Computed values

Q: What does r²SCAN+D3(BJ) give for ZrSe3 (space group P21/m) (-2% uniaxial strain along [010])?
A: The longest distance from Se to its first shell of neighbours is 2.887 Å and the mean transverse strain is 0.444 %.

Q: What does PBEsol give for magnesium orthogermanate (space group No. 70) (remark: without LO-TO splitting)?
A: The top optical phonon is 771 cm-1.
Experimentally, Mg2GeO4 (Fd-3m) has a highest zone-centre phonon of 777 cm⁻¹ (powder, Raman).

Task: estimate the r2SCAN result for Fr₃HBr₂ (space group No. 164).
Answer: static permittivity 6.8

Q: What does MS2 give for Pb3CdS2Se2 (space group R3m) (-4.5% uniaxial strain along [11-20])?
A: The calculated band gap is 0.65 eV.

Q: What does B1WC give for chalcopyrite Ga₀.₅Al₀.₅As?
A: The calculated smallest direct gap is 2.070 eV.

Q: What does PBEsol give for HfSiC2 (space group Pmc21) (remark: doubtful: the gap is so narrow that the bands may be inverted)?
A: The hole mass (harmonic mean over directions) is 0.443 m_e.

Q: What does PBEsol give for AuIn₂Sn₂Sb (space group No. 166)?
A: The volume is 25.0 Å³/atom.

Task: estimate the rVV10 result for phosphorus(III) chloride (space group No. 173) (0.5 GPa).
Answer: lowest optical phonon at the zone centre (negative if imaginary) 58.01 cm⁻¹

Task: estimate the PET-OMAD-S (machine-learned potential) result for AgAl₇ (space group No. 65).
Answer: bulk modulus 81 GPa

Q: What does rVV10 give for MnCoSe₂ (space group No. 115) (remark: doubtful; without LO-TO splitting)?
A: The top optical phonon is 291 cm-1.

Task: estimate the PBEsol result for gadolinium orthogallate (space group No. 12).
Answer: net moment 1.40 μB/atom

Task: estimate the GFN1-xTB (tight binding) result for rock-salt PbTe (space group Fm-3m) (+1.5% uniaxial strain along [110]).
Answer: energy relative to the unstrained cell 1.129 meV/atom and uniaxial stress, positive in tension 0.796 GPa

Task: estimate the PBEsol result for MgTaPd₆ (space group No. 123).
Answer: elastic constant C33 245.6 GPa, elastic constant C44 109.4 GPa, Poisson's ratio (Hill average) 0.304, longitudinal speed of sound in a polycrystal 5.004 km/s, transverse speed of sound in a polycrystal 2.657 km/s and elastic Debye temperature 359.1 K

Q: What does r2SCAN give for MgCdZn3O5 (space group R3m)?
A: The mean electron mass is 0.21 m_e.

Q: What does SevenNet-l3i5 (machine-learned potential) give for CaLaCu (space group No. 63)?
A: The bulk modulus is 32 GPa.

Task: estimate the HSE06 result for lithia (space group No. 136) (initial space group P42/mnm).
Answer: calculated smallest direct gap 5.101 eV